| compound | space group | system | functional | remark | result | experimental value |
|---|---|---|---|---|---|---|
| Ga₃NbTi₄ | I4/mcm | - | HSE06 | - | average DOS within approximately ±0.4 eV of the Fermi level 0.480 states/eV per atom; spin polarization near the Fermi level 7.99 %; highest spin moment of any atom 0.701 μ_B | - |
| In₂Mg₃Ni₂(0001) | R-3m | 13.9 Å film | r2SCAN | - | avg. NN distance rNN 2.664 angstrom; film thickness t from the outermost nuclear positions 12.52 angstrom; minimum distance between any two atoms 2.601 angstrom | - |
| Nb₈Sn(100) | I4/mmm | 9.8 Å film | WC | - | average DOS within approximately ±0.2 eV of the Fermi level 1.226 states/eV per atom | - |
| Ge₆Mo₅Si₆W | Amm2 | - | HSE06 | doubtful: it includes the strain energy of another functional's geometry | enthalpy of mixing ΔH_mix from the Fmm2 end members WGeSi and MoGeSi -0.953 meV atom⁻¹ | - |
| C40 TiSi2 | P6222 | (11-20) surface, 6.2 Å film | HISS | - | vacuum work function 4.11 eV | TiSi2 (Fddd): work function = 3.95 eV |
| Cl₆LaRb₃ | R-3 | neutral lanthanum on the rubidium site (La_{Rb}) (site 2 of 2), 30-atom cell, from the pure elements | HSE06 | doubtful: it includes the strain energy of another functional's geometry | ΔEf 1.64 eV | - |
| CSV₂ | R-3m | - | LDA | - | average DOS within approximately ±0.4 eV of the Fermi level 0.698 states/eV per atom | - |
| MgPt8 | I4/mmm | - | EAM (force field) | - | elastic modulus C44 70.63 GPa; polycrystalline Poisson's ratio ν (Hill average) 0.396; longitudinal acoustic velocity (polycrystalline average) 4.038 km/s; transverse elastic wave velocity in the polycrystal 1.673 km/s; elastic-constant Debye temperature TD 227.0 K | - |
| YPtAl | Pnma | - | PBEsol | - | enthalpy of formation -1.16 eV atom⁻¹ | - |
| Ca4ZnSn2 | R-3m | neutral Sn-on-Zn antisite, 28-atom cell, from the pure elements | r2SCAN+rVV10 | - | ΔEf 0.19 eV | - |
| MgPt3 | Pm-3m | - | OFR2 | - | V/N 15.0 Å^3/atom | MgPt3 (P4/mmm): volume = 14.00 Å³/atom (diffraction) |
| Ti3Ir2Pd | P4/mmm | (101) surface, 11.1 Å film | r2SCAN+SOC | - | vacuum work function 4.17 eV | - |
| VRh | P4/mmm | (110) surface, 9.5 Å film | r2SCAN | - | average DOS within approximately ±0.2 eV of the Fermi level 1.055 states/eV per atom | - |
| ordered Ga₀.₂Al₀.₈As₀.₄Sb₀.₆(100) | I-4m2 | 6.3 Å film | LDA | doubtful | vacuum work function 5.07 eV | - |
| Ru₁₇Zr | P-6m2 | far pair | TM | doubtful: it includes the strain energy of another functional's geometry | binding energy Eb of the defect pair (negative for attraction) 0.175 eV | - |
| Al₃Ge₂Hf₃Pt | P31m | neutral vacant hafnium site (Va_{Hf}), 27-atom cell | r2SCAN | - | average DOS within approximately ±0.4 eV of the Fermi level 0.490 states/eV per atom | - |
| Mn₂Pd₃(101) | I4/mmm | 9.0 Å film | r2SCAN+rVV10 | not the ground state | specific surface energy 2.02 J/m2 | - |
| GeTi₃(110) | Cmcm | 10.0 Å film | HSE06 | - | vacuum work function 3.56 eV | - |
| Rb4MnBr6 | R-3c | - | r2SCAN | - | theoretical largest spacing between adjacent energy levels near the Fermi level 3.530 eV; theoretical energy gap between occupied and unoccupied states 3.530 eV | - |
| Hf₄N₄V(100) | I4/m | 6.9 Å film | HSE06 | - | vacuum work function 2.32 eV | - |
| AuLaSb | P6₃/mmc | bismuth substitutional on antimony (Bi_{Sb}), 1 in 12 | HSE06 | - | substitution energy 0.48 eV | - |
| LaY5As3P3 | Cm | - | PBEsol | - | V/N 23.6 Å^3/atom | - |
| Cs₂HgK₂Sb₂(11-20) | R-3m | 6.1 Å film | HSE06 | - | theoretical smallest valence-to-conduction band gap at the same k-point 1.151 eV | - |
| Pt2Ag3 | P2/m | neutral Pt vacancy (next to 10 Ag and 2 Pt), 40-atom cell, Ag-rich | HSE06 | doubtful: it includes the strain energy of another functional's geometry | ΔEf 0.92 eV | - |